Calculated properties

* Na3NbSe4 (I-43m, No. 217): r2SCAN me* 0.97 mₑ
* Ba2NH (P-3m1), (11-20) surface, 7.7 Å film: HSE06 theoretical min. direct gap 0.966 eV
* LaRhSn (P-62m, No. 189): r2SCAN electronic density of states near the Fermi level (within about 0.2 eV) 0.702 states/eV per atom
* Sr2Pd2Bi3, (100)-oriented film, about 11 Å thick (on the ordered crystal's own axes): PBEsol E_vac − EF 3.14 eV
* ScAuAl (P-62c, No. 190), neutral Al_Sc, 36-atom cell, from the pure elements: optB88-vdW (remark: doubtful: it includes the strain energy of another functional's geometry) E_form 1.33 eV
* Ba2N (R-3m, No. 166): SOGGA mean atomic volume 32.9 Å³/atom; vs measured: volume = 35.03 Å³/atom (293 K, diffraction)
* Pd3Sn(1 0 0) surface (I4/mmm, No. 139), 8.1 Å film: SevenNet-l3i5 (machine-learned potential) specific surface energy 1.17 J/m²
* RhPt2 (I4/mmm, No. 139), Ni_Rh, 1 in 9: r2SCAN (remark: doubtful) total magnetization of the cell 11.8 μ_B
* Cu2O (P43212, No. 96): r2SCAN+D3(BJ)-ATM mean atomic volume 12.5 Å³/atom; vs measured: Cu2O (Pn-3m): volume = 12.97 Å³/atom (diffraction)
* HfZrTi2N4 (R-3m, No. 166), W_Hf, 1 in 4: MS-B86bl electronic density of states near the Fermi level (within about 0.4 eV) 0.376 states/eV per atom
* Zr2NiAl8 (P4/mmm, No. 123), neutral Zr_i, 44-atom cell, from the pure elements: PET-OMAD-S (machine-learned potential) E_form -0.19 eV
* SnB2O3F2 (P31m, No. 157), two-dimensional structure, 2 layers: optB88-vdW (remark: doubtful) E_vac − EF 10.42 eV
* Ti5Al2N3 (R-3m, No. 166): r2SCAN+rVV10 electronic density of states near the Fermi level (within about 0.4 eV) 0.436 states/eV per atom
* La2GaSi5 (Amm2, No. 38): r2SCAN mean atomic volume 20.3 Å³/atom
* Bi2SbTe(10-10) surface (R-3m, No. 166), 5.3 Å film: PBEsol mean nearest-neighbour distance 2.908 Å, extent of the slab's atomic coordinates along the surface normal 3.260 Å, shortest interatomic distance d_min 2.850 Å
* Ba2Au5Ga, (100)-oriented film, about 10 Å thick (on the ordered crystal's own axes), with Cu for the outermost Au: r2SCAN electronic density of states near the Fermi level (within about 0.2 eV) 0.369 states/eV per atom